1. ZrTaTi2Ge2Si6 (C2): DFT (LDA) (remark: doubtful: it includes the strain energy of another functional's geometry) formation energy -0.58 eV atom⁻¹
2. Ba2CaWO6 (Fm-3m): DFT-PBEsol volume 14.7 Å^3/atom; vs measured: Ba2CaWO6 (I4/m): volume = 14.81 Å³/atom (diffraction)